First-principles data

| Crystal | Space group | System | Functional | Remark | Result | lab value |
|---|---|---|---|---|---|---|
| ordered Ga0.75Al0.25N | Pm | - | HSE06 with spin-orbit coupling where it matters, averaged at 300 K, over all directions | - | average hole effective mass (HSE06) 1.40 m_0 | - |
| ordered Mg0.75Zn0.25O(210) slab | Pmn21 | - | DFT (r2SCAN) | - | surface energy 1.39 J m-2 | - |
| Mg2NCl (magnesium nitride chloride) | R-3m | (0001) surface plane | DFT (r2SCAN) | - | surface energy 0.43 J m-2 | - |
| Dy6Pt2O | P21/c | - | Boltzmann equation in r2SCAN | - | proportion of κ_L due to wave-like phonon tunnelling at 300 K (Boltzmann equation, r2SCAN) 15.27 %; mean phonon Γ/ω at 300 K (r2SCAN BTE) 4.19 % | - |
| Heusler Co2TiSn | - | - | DFT (r2SCAN) | - | spectral bandwidth of optical hyperbolicity 0.00 eV; CIELAB chroma 4; L* value 81.2; a* (+ red, − green) -4; CIE b* 2; lowest plasma energy E_p over electric-field directions 2.95 eV | - |
| ZrGe2O6 | P42/mnm | temperature: 300 | Boltzmann equation in r2SCAN+rVV10 | - | orientation-averaged phonon thermal conductivity at 300 K from r²SCAN Boltzmann transport calculations 9.76 W m⁻¹ K⁻¹; lowest directional κ_L at 300 K (r2SCAN, phonon BTE) 9.10 W m⁻¹ K⁻¹; lattice thermal conductivity anisotropy ratio κ_max/κ_min at 300 K (BTE, r2SCAN) 1.22; mean phonon Γ/ω at 300 K (r2SCAN BTE) 2.20 %; proportion of κ_L due to wave-like phonon tunnelling at 300 K (Boltzmann equation, r2SCAN) 8.00 % | - |
| vanadium aluminum carbide MAX phase | P63/mmc | - | r2SCAN, Reuss's bound at 300 K | - | B_R (300 K, r2SCAN) 178.4 GPa | bulk modulus 201 GPa (powder, synchrotron X-ray diffraction in diamond-anvil cell) |
| MgCd2ZnSe4 | I-4 | - | Boltzmann equation in r2SCAN+rVV10 | - | proportion of κ_L due to wave-like phonon tunnelling at 300 K (Boltzmann equation, r2SCAN) 1.79 %; lattice thermal conductivity anisotropy ratio κ_max/κ_min at 300 K (BTE, r2SCAN) 1.09; lowest directional κ_L at 300 K (r2SCAN, phonon BTE) 4.80 W m⁻¹ K⁻¹; mean phonon Γ/ω at 300 K (r2SCAN BTE) 1.48 %; orientation-averaged phonon thermal conductivity at 300 K from r²SCAN Boltzmann transport calculations 5.07 W m⁻¹ K⁻¹ | - |
| Li4FeSi2O7 | Cc | - | HSE06, on the structure from r2SCAN+U | - | electronic part of the relative permittivity (ε_el) 2.74 | - |
| MgCrB4(101) slab | Pbam | - | DFT-PBEsol | - | E_vac − E_F 4.24 eV | - |
| Y5Sb4S | I4/m | - | r2SCAN+rVV10 | - | cell volume per atom 27.9 Å³ per atom | - |
| ε-dititanium nitride | P42/mnm | - | HSE06, intrinsic part, bands filled at 300 K | - | spin Hall conductivity (HSE06) -110 ħ/e S/cm; HSE06 spin Hall conductivity with spin polarization parallel to the spin current 27 ħ/e S/cm | - |
| ZnAl2Se2S2 | C2 | temperature: 300 | Boltzmann equation in PBEsol | - | isotropic average of κ_ph at T = 300 K from the Peierls-Boltzmann equation at the PBEsol level 9.27 W m⁻¹ K⁻¹; lattice thermal conductivity along the least conductive direction at 300 K (BTE, PBEsol) 8.28 W m⁻¹ K⁻¹; ratio of κ_ph in the most conductive direction to that in the least conductive (300 K, Boltzmann equation, PBEsol) 1.23; average phonon linewidth-to-frequency ratio at 300 K from the Boltzmann transport equation with PBEsol 1.00 %; coherence fraction κ_C/κ_L at 300 K (PBEsol, BTE) 1.00 % | - |
| WNiB2 | Amm2 | - | DFT (r2SCAN) | - | B_0 312 GPa | - |
| IrSi (iridium monosilicide) | P213 | (100) surface plane | DFT (r2SCAN) | - | surface energy 1.43 J m-2 | - |
| VCrAs2 | Pmc21 | transition: Néel | r2SCAN linear response | - | molecular-field Néel point from a linear-response calculation 857 K; Curie-Weiss temperature from linear response 41 K; magnon bandwidth from linear-response theory 353 meV; spin-wave velocity v_sw from linear-response theory 52.7 km s⁻¹ | - |
| VNi | P4/mmm | - | DFT (r2SCAN) | - | enthalpy of formation -0.18 eV/atom | - |
| Ag3CuS2 | I41/a | - | DFT (r2SCAN) | - | enthalpy of formation -0.15 eV/atom | - |
| Cu4FeGe2S7 | C2 | - | Boltzmann equation in r2SCAN | without scattering by spins | lattice thermal conductivity anisotropy ratio κ_max/κ_min at 300 K (BTE, r2SCAN) 1.09; lowest directional κ_L at 300 K (r2SCAN, phonon BTE) 6.92 W m⁻¹ K⁻¹; lattice thermal conductivity (κ_xx + κ_yy + κ_zz)/3 at 300 K in r2SCAN 7.16 W m⁻¹ K⁻¹ | - |
| KSbP2S6 | P21 | (100) surface | DFT (r2SCAN) | - | surface energy 0.15 J m-2 | - |
| AgInTe2 | I-42d | - | r2SCAN+rVV10 | - | lattice thermal conductivity along the a axis at 300 K from the Boltzmann transport equation with r2SCAN 1.53 W m⁻¹ K⁻¹; κ_L along b at 300 K (r2SCAN, phonon BTE) 1.53 W m⁻¹ K⁻¹; r2SCAN BTE lattice thermal conductivity along c at 300 K 1.69 W m⁻¹ K⁻¹; phonon mean free path at which the normalized cumulative κ_L reaches 0.5 (BTE with r2SCAN, T = 300 K) 89.1 nm; isotopically pure average lattice thermal conductivity at 300 K (r2SCAN, BTE) 1.59 W m⁻¹ K⁻¹; proportion of heat-carrying phonon scattering due to four-phonon interactions in an r2SCAN BTE calculation at 300 K 34.8 % | thermal conductivity 1.57 W/(m K) (polycrystal, 295 K, less the electrons' part, laser flash), thermal conductivity 0.015 W/(cm K), or 1.5 W/(m K) (chalcopyrite) |
| BaIn2Al2 | I4/mmm | (101) surface | DFT (r2SCAN) | - | surface energy 0.75 J m-2 | - |
| Ba6O5 | C2/m | - | DFT (r2SCAN) | - | cell volume per atom 23.7 Å³ per atom | - |
| CdBeSe2 | I-42d | - | Boltzmann equation in r2SCAN | - | proportion of κ_L due to wave-like phonon tunnelling at 300 K (Boltzmann equation, r2SCAN) 1.54 %; lattice thermal conductivity anisotropy ratio κ_max/κ_min at 300 K (BTE, r2SCAN) 1.22; lowest directional κ_L at 300 K (r2SCAN, phonon BTE) 6.29 W m⁻¹ K⁻¹; mean phonon Γ/ω at 300 K (r2SCAN BTE) 0.92 %; orientation-averaged phonon thermal conductivity at 300 K from r²SCAN Boltzmann transport calculations 7.20 W m⁻¹ K⁻¹ | - |